Simulation summary

Task: estimate the GGA-PBE result for Ni2CoRhHo2 (Pnma).
Answer: length of lattice vector a 6.721 Å, unit-cell edge length b 3.819 Å and unit-cell parameter c 15.66 Å

Q: What does MACE-MPA-0 (machine-learned potential) give for Pb3Hf2TiO9 (P4/mmm) (at 12 GPa)?
A: The atomic volume is 13 Å³/atom.

Q: What does rev-vdW-DF2 give for WNbTe4 (P-6m2) (uniaxially strained by -3% along [11-20])?
A: The computed VBM–CBM gap is 0.0 eV.

Q: What does PBE+U give for EuCo2NiSn2 (P-62m)?
A: The E_f is -0.2 eV atom⁻¹.

Q: What does HSE06@PBE give for a 2D sheet of arsenic selenide (under an in-plane biaxial strain of +1.6%)?
A: The computed minimum direct energy gap is 2.497 eV.

Q: What does GGA-PBE give for Sn2AgAu (P-3m1)?
A: The electronic DOS in a window of about ±0.2 eV centered on the Fermi energy is 0.389 states/eV per atom and the ⟨vF⟩ is 9.955 10⁵ m/s.

Task: estimate the PBE+D3(BJ) result for SnVS4 (P-3m1).
Answer: net magnetic moment μ 0.2 Bohr magnetons per atom

Task: estimate the PET-OMat-S (machine-learned potential) result for Co2RuNb (Pmm2) (remark: without LO-TO splitting).
Answer: top zone-centre optical mode 238 cm-1

Q: What does GGA-PBE give for a sheet of InS?
A: The computed VBM–CBM gap is 1.6 eV.

Task: estimate the GGA-PBE result for ZnTe (P63mc).
Answer: atomic volume 30 Å³/atom
As measured, ZnTe (F-43m) has a volume of 28.08 Å³/atom (diffraction).

Task: estimate the PET-OMat-S (machine-learned potential) result for Sn2Cu2Th (P4/nmm) ((001)-plane biaxial strain: -1%).
Answer: atomic volume 21 Å³/atom

Q: What does GGA-PBE give for Sn2CdCuO4 (Amm2)?
A: The atomic volume is 16 Å³/atom.

Task: estimate the LDA result for ordered Sn0.25Si0.75C (P-43m) (uniaxially strained by +1.6% along [111]).
Answer: ε(0) 12

Task: estimate the GFN1-xTB (tight binding) result for titanium disulfide (P42/nmc) (remark: doubtful).
Answer: atomic volume 17 Å³/atom
As measured, TiS2 (C2/m) has a volume of 39.12 Å³/atom (diffraction).

Task: estimate the PET-MAD-S 1.6 (machine-learned potential) result for Ta4NbN5 (P-6m2).
Answer: G_Hill 221.1 GPa, Young's modulus E in the Hill approximation 520.5 GPa, C11 547.6 GPa, C12 139.9 GPa, C13 85.86 GPa and C33 707.8 GPa

Q: What does LDA give for wurtzite boron phosphide (remark: without LO-TO splitting)?
A: The top zone-centre optical mode is 818 cm-1.
In the lab, BP (zinc blende, F-43m) shows a highest zone-centre phonon of 794 cm⁻¹ (300 K, Raman scattering).

Task: estimate the PBE+D3(BJ) result for InGaAsSb (R3m) (-1% uniaxial strain along [0001]).
Answer: electronic DOS in a window of about ±0.2 eV centered on the Fermi energy 0.100 states/eV per atom

Q: What does GGA-PBE give for PdLiNaH4 (I-4m2)?
A: The E_f is -0.3 eV atom⁻¹.

Q: What does PBE+U give for MnTlPO4 (P21/c)?
A: The net magnetic moment μ is 0.0 Bohr magnetons per atom.

Q: What does r²SCAN give for IrSi (P213)?
A: The atomic volume is 13 Å³/atom.
When IrSi (Pnma) is measured, the volume is 13.99 Å³/atom (diffraction).

Q: What does r²SCAN give for rock-salt lanthanum nitride (Fm-3m)?
A: The atomic volume is 19 Å³/atom.
Experiment gives it a volume of 18.30 Å³/atom (diffraction).

Q: What does r²SCAN give for AgNaS (I4/mmm)?
A: The atomic volume is 27 Å³/atom.

Task: estimate the GW (G₀W₀@PBE) result for Ga2AlAs2Sb (Imm2).
Answer: computed minimum direct energy gap 1.198 eV

Task: estimate the SevenNet-l3i5 (machine-learned potential) result for Hf2SrPbO6 (P-6m2).
Answer: atomic volume 16 Å³/atom